{"formula": "Na2NiCl5", "sg": "I4mm", "xc": "DFT-LDA", "remark": "doubtful: it relaxed to a cell whose proportions differ from the given one's by over 8%", "volume [Å³/atom]": 21.4}
{"formula": "Zr3PdNi3Bi4", "sg": "Pm", "xc": "GGA-PBEsol", "volume [Å³/atom]": 20.2}
{"formula": "Pb4SnS2Se3", "sg": "R-3m", "case": "under biaxial strain of +1% in the (0001) plane", "xc": "CHGNet 0.3.0 (machine-learned potential)", "volume [Å³/atom]": 28.5}
{"formula": "ruthenium(IV) sulfide", "sg": "P42/mnm", "xc": "GGA-PBEsol", "volume [Å³/atom]": 16.9, "experiment": "RuS2 (Pa-3): volume 14.72 Å³/atom (diffraction)"}